| Formula | Symmetry | Theory | Bulk modulus [GPa] | measured |
|---|---|---|---|---|
| SrCu2O3 | Cmmm | r²SCAN+U | 108 | - |
| BeV4O9 | P4/n | r²SCAN+U | 127 | - |
| Mg4V3O7 | R-3 | r²SCAN+U | 174 | - |
| Mn2NbSb | I4/mmm | r²SCAN | 86 | - |
| Mn2Co5Sn | P4/mmm | r²SCAN | 179 | - |
| HfTi2Fe2Rh3Sn3 | Imm2 | r²SCAN | 154 | - |
| Ca5Fe6O14 | R-3 | r²SCAN | 94 | - |
| MgBe7S8 | C2 | r²SCAN | 91 | - |
| Ti5Co2NiC5 | Pmma | PBEsol | 235 | - |
| zinc-blende MgSe | F-43m | r²SCAN+rVV10 | 51 | MgSe (Fm-3m): bulk modulus = 62.8 GPa (powder, energy-dispersive X-ray diffraction under pressure) |
| BiTi11N11 | P4/nmm | r²SCAN | 141 | - |
| Li2CdGe | P-3m1 | r²SCAN | 41 | - |
| Cu2O(SeO4) | C2/c | r²SCAN | 105 | - |
| GaAlO3 | R-3 | r²SCAN | 245 | - |
| Cu3Re4O12 | Im-3 | r²SCAN+U | 243 | - |
| V12Cu3Ga4AlN4 | R3 | r²SCAN | 222 | - |
| ordered Cd0.25Zn0.75O | I-42m | r²SCAN | 138 | - |
| Cd6BeCoCr16S32 | Pmm2 | r²SCAN | 91 | - |
| Sc8MnRh7 | Pm-3m | r²SCAN | 138 | - |
| B3NO6 | P1 | r²SCAN | 15 | - |
| KCo3O4 | P3121 | r²SCAN+U | 114 | - |
| MnFe3In4O12 | Pmma | r²SCAN+U+rVV10 | 191 | - |
| SrAlO(AsO4) | C2/c | r²SCAN+rVV10 | 126 | - |
| LaFeGeH | P4/nmm | PBEsol | 89 | - |
| NaTaNb2N4 | Pmma | r²SCAN | 267 | - |
| NbMn2 Laves phase | - | r²SCAN+rVV10 | 115 | - |
| YNiBi | P4/nmm | r²SCAN | 76 | - |
| BaCo2O3 | I41/amd | r²SCAN | 118 | - |
| RbSrBr3 | Cmcm | r²SCAN | 17 | - |
| Hf2TiNbGa2 | P-4m2 | r²SCAN | 134 | - |
| BiCoO3 | Cc | r²SCAN+U | 102 | - |
| CuTiO3 | Cc | r²SCAN+U | 174 | - |